crystal, space group, system, lab value, functional, remark, computed energy gap [eV]
zirconium diselenide, No. 166, +0.75% biaxial strain parallel to (0001), unstrained ZrSe2 (P-3m1): band gap 1.18 eV, HSE06+D3, -, 1.04
B1 C1 Mn4, No. 97, -, -, WC, -, 0.00
Cr2 Mn1 Ta1, No. 216, -1.2% biaxial strain parallel to (111), -, HSE, -, 0.00
F6 Sc1 Tl1, No. 148, at 15 GPa, -, MN15-L, -, 5.13
C1 N2 Ru3, No. 38, -, -, r²SCAN, -, 0.00
Mg3 S2 Se4 Zn3, No. 8, cell parameters taken from Cd3Zn3S2Se4, -, HSE, -, 2.82
beryllium sulphide, No. 136, -0.5% [001] uniaxial strain, unstrained BeS (F-43m): band gap 5.5 eV, DD-r²SCANH, -, 4.90
Ge1 Nb1 Ta1, No. 69, -, -, HISS+SOC, -, 0.00
ordered Rb0.5Li0.5NaSe0.5S0.5, No. 44, -, -, vdW-DF2, -, 1.76
Ga1 Os1 Tl1, No. 107, -, -, GGA-PBEsol, -, 0.00
ordered Cd0.25Hg0.75O, No. 6, -2% biaxial strain parallel to (010), -, r²SCAN, -, 0.85
Ru3Al2Si, Cmmm, -, -, HSE, -, 0.00
SiO2, I41/amd, on the lattice of GeO2, "unstrained SiO2 (amorphous, fused silica): band gap 9.0 eV (298 K)", GGA-PBEsol, -, 3.54
Cd3 Mg2 Se4 Te2 Zn1, No. 1, -, -, evGW0@r²SCAN, -, 2.50
Ag1 O2 Sr1, No. 12, -, -, DFT-LDA, -, 0.64
Al1 Cd1 In1 Se3 Te1, No. 1, +2.4% [100] uniaxial strain, -, HISS, -, 2.47
ordered Rb0.5Li0.5CuBr2, No. 23, -, -, HSE, -, 3.58
Cs1 I5 Mg1 Rb2, No. 71, -, -, r²SCAN+D3(BJ)-ATM, -, 3.69
ordered Ga1.75Al0.25NP, No. 156, -, -, DFT-LDA, -, 0.00
Cs2 H6 In1 Na1, No. 225, -, -, GGA-PBEsol, -, 1.13
Mo1 N1 V1, No. 129, -, -, HISS, -, 0.00
Ga3 Mg1, No. 123, -, -, HSE, -, 0.00
LaAl2Si2, P-3m1, -, -, HISS, -, 0.00
Co1 Pt1 Se4, No. 10, -1.5% [010] uniaxial strain, -, r²SCAN+rVV10, -, 0.00
Cd1 Pd1 Rh1 Sc1, No. 216, -, -, r²SCAN, -, 0.00
thallium tin trichloride, No. 148, -, -, HSE, -, 4.09
calcium peroxide, No. 63, -, -, WC, -, 2.47
Li2CrOBr5, Cm, -, -, HSE, -, 2.06
Ga1 In2 P3, No. 119, "-2.25% biaxial strain parallel to (001), zero out-of-plane strain", -, HSE, -, 1.88
Ga1 Rh2 Ta1, No. 139, cell parameters taken from HfRh2Ga, -, HSE, -, 0.00
In5GaP4As2, P1, -, -, OFR2, -, 0.47
Sc3AlN4, R-3m, +1% biaxial strain in the (0001) plane, -, AM05, doubtful: the gap is so narrow that the bands may be crossed or inverted, 0.09